Calculated properties

Task: estimate the PBEsol result for AuW$_4$GeC$_2$ (space group #187).
Answer: volume per atom 13 Å³ per atom

Task: estimate the LDA result for HgCdSTe (space group #156) ((11$\bar{2}$0) biaxial strain, ε = +1%).
Answer: volume per atom 29 Å³ per atom

Task: estimate the PBEsol result for VCo4Ga3 (space group Cmcm).
Answer: volume per atom 11 Å³ per atom

Q: What does EAM (force field) give for Ni$_4$Ta$_3$ (space group #139) (remark: doubtful: it relaxed to a cell whose proportions differ from the given one's by over 8%)?
A: The volume per atom is 14 Å³ per atom.

Q: What does r2SCAN give for Nb2CoCu (space group I4/mmm) (-3% uniaxial strain along [110])?
A: The volume per atom is 14 Å³ per atom.

Q: What does r2SCAN give for Sn$_4$CoLa (space group #63)?
A: The volume per atom is 24 Å³ per atom.

Q: What does MACE-MPA-0 (machine-learned potential) give for Cu$_2$AgAlNi$_{12}$ (space group #2) ((010) biaxial strain, ε = +3%)?
A: The volume per atom is 12 Å³ per atom.

Task: estimate the WC result for GaAl3As4 (space group R3m) (-2% biaxial strain in the (0001) plane).
Answer: volume per atom 23 Å³ per atom

Q: What does MACE-MPA-0 (machine-learned potential) give for Ba$_2$KO$_6$Br (space group #225)?
A: The volume per atom is 15 Å³ per atom.

Task: estimate the MACE-MPA-0 (machine-learned potential) result for MoGa (space group I41/amd).
Answer: volume per atom 15 Å³ per atom

Task: estimate the r2SCAN result for CoPd4Ni2Au (space group P4mm).
Answer: volume per atom 14 Å³ per atom

Task: estimate the r2SCAN result for Sc$_3$PS$_2$ (space group #15).
Answer: volume per atom 18 Å³ per atom

Task: estimate the MS1 result for MgLa3Ru (space group Pm-3m).
Answer: volume per atom 34 Å³ per atom

Task: estimate the rVV10 result for C$_6$H$_{11}$Cl$_3$O$_2$ (space group #14) (2 GPa).
Answer: volume per atom 9 Å³ per atom
Measurements on C6H11Cl3O2 (P21/c) at ambient pressure find a volume of 10.45 Å³/atom (223 K, diffraction).

Q: What does r2SCAN give for Al$_5$Ni$_2$Hf (space group #139) ((001) biaxial strain, ε = -1.5%)?
A: The volume per atom is 14 Å³ per atom.

Q: What does SevenNet-0+D3(BJ) (machine-learned potential) give for iodotrifluoromethane (CIF$_3$) (space group #36)?
A: The volume per atom is 20 Å³ per atom.

Q: What does r2SCAN give for RuCr$_3$Ta$_2$ (space group #166)?
A: The volume per atom is 14 Å³ per atom.

Task: estimate the HSE06 result for Fe5CoPd2Ni2 (space group P4/mmm) (remark: doubtful: it relaxed to a cell whose proportions differ from the given one's by over 8%).
Answer: volume per atom 13 Å³ per atom

Q: What does PBEsol give for zinc monoxide (ZnO) (space group #156) (uniaxial strain ∥ [11$\bar{2}$0]: +2.4%)?
A: The volume per atom is 12 Å³ per atom.
In the lab, unstrained ZnO (P63mc) shows a volume of 11.90 Å³/atom (293 K, diffraction).

Task: estimate the PET-MAD-S 1.6 (machine-learned potential) result for PbSn$_3$MgSe$_5$ (space group #8).
Answer: volume per atom 27 Å³ per atom

Q: What does PBEsol give for Mo$_2$Ti$_5$ (space group #139)?
A: The volume per atom is 16 Å³ per atom.

Q: What does HSE06 give for chalcopyrite zinc germanium diarsenide ((100) biaxial strain, ε = +1%)?
A: The volume per atom is 23 Å³ per atom.
Measurements on unstrained ZnGeAs2 (I-42d) find a volume of 22.40 Å³/atom (diffraction).

Task: estimate the r²SCAN+D3(BJ) result for WV2S2Se4 (space group Cm).
Answer: volume per atom 19 Å³ per atom

Q: What does r2SCAN give for Al$_3$GaSc$_3$N$_7$ (space group #160)?
A: The volume per atom is 10 Å³ per atom.